First-principles data

According to HSE06@PBE, YGa2AlN4 in Pm (+1.6% uniaxial strain along [100]) has a calculated band gap of 2.6 eV.
At the GLLB-SC level, spinel Y2CdS4 in Fd-3m (+1.5% biaxial strain in the (001) plane) shows a calculated band gap of 2.5 eV.
According to DFT-LDA, Fe<sub>6</sub>ZnSn in P2/m has a calculated band gap of 0.0 eV.
At the vdW-DF-C09 level, PbCdS<sub>2</sub> in P-6m2 (using the PbZnS<sub>2</sub> cell parameters) shows a calculated band gap of 0.0 eV.
At the DFT (PBEsol) level, Hf<sub>3</sub>AuZn<sub>2</sub> in P-3m1 (uniaxially strained by +1% along [0001]) shows a calculated band gap of 0.0 eV.
At the GW (G0W0 from PBE) level, ordered Sn<sub>0.5</sub>Si<sub>0.5</sub>O<sub>2</sub> in Pmn2<sub>1</sub> (+1% biaxial strain parallel to (001)) shows a calculated band gap of 3.4 eV.
According to DFT (PBEsol), ordered Ga<sub>0.8</sub>Al<sub>0.2</sub>As in I-4m2 has a calculated band gap of 0.4 eV. In experiments on Ga0.8Al0.2As (alloy, F-43m), the band gap is 1.76 eV (film, low temperature, -400 mV bias, photocurrent onset).
At the HSE06 hybrid DFT level, MgCdNF in P3m1 (+3% biaxial strain in the (0001) plane) shows a calculated band gap of 0.3 eV.
At the DFT (PBEsol) level, LaNiSi in I41md (-3% biaxial strain in the (001) plane) shows a calculated band gap of 0.0 eV. Measurements on unstrained LaNiSi (I41md) find a band gap of 0 eV (a metal, no gap).
At the DFT (PBEsol) level, Pb<sub>2</sub>SnTiO<sub>6</sub> in P4mm shows a calculated band gap of 2.2 eV.
According to DFT (PBE), a two-dimensional structure of PtSe<sub>2</sub> has a calculated band gap of 1.3 eV.
According to DFT (PBEsol), Au<sub>3</sub>Ag<sub>3</sub>Sn<sub>2</sub> in Amm2 (-3.6% biaxial strain parallel to (001)) has a calculated band gap of 0.0 eV.
At the DFT-LDA level, CuAl<sub>3</sub> in P4/mmm shows a calculated band gap of 0.0 eV.
According to optB88-vdW, C in Fd-3m has a calculated band gap of 4.6 eV. Experiment gives C (Fd-3m) a band gap of 5.5 eV (diamond, bulk).
According to DFT (PBEsol), ordered TaS<sub>0.25</sub>Se<sub>1.75</sub> in P3m1 has a calculated band gap of 0.0 eV.
According to HSE06@PBE, ordered Ga<sub>0.75</sub>Al<sub>0.25</sub>N in Pm (pressure: 15 GPa) has a calculated band gap of 4.3 eV. In experiments on Ga0.75Al0.25N (alloy, P63mc), the band gap is 3.95 eV (film, 106 nm, 300 K, spectroscopic ellipsometry).
According to vdW-DF-cx, Li<sub>2</sub>CuAs in Fm-3m has a calculated band gap of 0.0 eV.
At the HSE06@PBE level, ordered Sn<sub>0.625</sub>Ge<sub>0.375</sub>O in Cm shows a calculated band gap of 1.4 eV.
According to HSEsol, HfSi<sub>2</sub>C<sub>3</sub> in P3m1 has a calculated band gap of 1.2 eV.
According to DFT (PBE), BiIn<sub>3</sub>O<sub>6</sub> in R3 (uniaxially strained by +3% along [11-20]) has a calculated band gap of 1.7 eV.
According to r2SCAN meta-GGA, NbWCo6 in P-6m2 (no spin) has a calculated band gap of 0.0 eV.
At the DFT (PBE) level, ordered In<sub>0.5</sub>Ga<sub>0.5</sub>AlO<sub>3</sub> in Cm (uniaxially strained by -1% along [100]) shows a calculated band gap of 2.2 eV.
According to DFT (PBE), TiTa<sub>4</sub>VC<sub>4</sub> in C2/m (+2% biaxial strain in (001), no Poisson relaxation) has a calculated band gap of 0.0 eV.
According to DFT (PBE), CoN in F-43m has a calculated band gap of 0.0 eV.
At the GW (G0W0 from PBE) level, tetragonal CuI shows a calculated band gap of 2.3 eV. As measured, CuI (F-43m) has a band gap of 3.12 eV.
At the PBE0 level, ordered CdSe<sub>0.5</sub>Te<sub>0.5</sub> in P3m1 shows a calculated band gap of 1.8 eV.
At the HSE06@PBE level, CdHgZnS<sub>3</sub> in P3m1 (shear strain of +4.5% between the [1-100] and [11-20] directions) shows a calculated band gap of 1.4 eV.
At the DFT (PBEsol) level, LaCuGa<sub>3</sub> in I-4m2 shows a calculated band gap of 0.0 eV. Experiment gives LaCuGa3 (I4mm) a band gap of 0 eV (a metal, no gap).
According to r2SCAN meta-GGA, VTaO<sub>4</sub> in P-4m2 has a calculated band gap of 0.8 eV.
According to DFT (PBE), NiAu in C2/m (-3% biaxial strain parallel to (100)) has a calculated band gap of 0.0 eV.
At the DFT (PBE) level, ordered ZnSn<sub>0.25</sub>Ge<sub>0.25</sub>Si<sub>0.5</sub>N<sub>2</sub> in P1 (-3% biaxial strain parallel to (001)) shows a calculated band gap of 2.2 eV.
At the DFT (PBE) level, ordered In<sub>0.5</sub>Al<sub>1.5</sub>O<sub>3</sub> in R3 (ordered, space group R3, 50% unlike pairs) shows a calculated band gap of 3.8 eV.